Calculated properties

Compound; Symmetry; System; lab value; Theory; Remark; Result
Ge2Si; I-4m2; (110) plane strained biaxially by +2%, remaining dimensions unchanged; -; r²SCAN; -; "avg. NN distance rNN 2.444 Å; d_min(Ge–first shell) 2.436 Å; d_max from Ge to its first coordination shell 2.475 Å"
Pb2SnTiO6; Amm2; -; -; PBEsol; without LO-TO splitting; highest phonon wavenumber at q = 0 (without LO–TO splitting) 770 1/cm
PtIr3GeSi3; Pm; -; -; MACE-MPA-0 (machine-learned potential); -; E_f -0.6 eV/atom
Ru5Co3Al8; Pmmm; -; -; PET-OMat-S (machine-learned potential); -; softest optical mode frequency at q = 0 (negative if unstable) 100.3 1/cm
Cd2HgS3; Imm2; -1.5% biaxial strain in the (001) plane; -; PBEsol; -; "cell length a 4.073 Å; cell length b 12.20 Å; c 5.964 Å; volumetric mass density 5.844 g/cm^3; avg. NN distance rNN 2.519 Å; d_min(Cd–first shell) 2.515 Å"
Ag2Br3; R-3c; -; -; r²SCAN; -; E_f -0.5 eV/atom
B2 RhAl; Pm-3m; -; -; PBE; -; V/N 14 A^3/atom
Cr2SeTe; P4mm; under uniaxial strain of +0.8% in the [100] direction; -; PBEsol; -; "near-Fermi-level density of states (DOS, window half-width ≈ 0.2 eV) 0.751 states/eV per atom; mean carrier speed at the Fermi energy 2.303 10⁵ m/s; spin polarisation near the Fermi level 62.60 %; maximum local spin moment 0.391 μ_B"
CoZr3Ni2Si3; P3m1; -1% equibiaxial strain in (0001); -; PET-MAD-S 1.6 (machine-learned potential); -; "E_strain 1.767 meV per atom; mean in-plane normal stress in the tension-positive convention -1.627 GPa"
GeSnS3Se; P3m1; -; -; PET-OMat-S+D3(BJ) (machine-learned potential); without LO-TO splitting; highest phonon wavenumber at q = 0 (without LO–TO splitting) 370 1/cm
heazlewoodite-type Ni3Se2; -; -1.5% equibiaxial strain in (0001); unstrained Ni3Se2 (R32): volume = 15.21 Å³/atom (diffraction); PBE; -; V/N 15 A^3/atom
RbOH; P21/m; +1.6% equibiaxial strain in (001); -; PBE; -; V/N 19 A^3/atom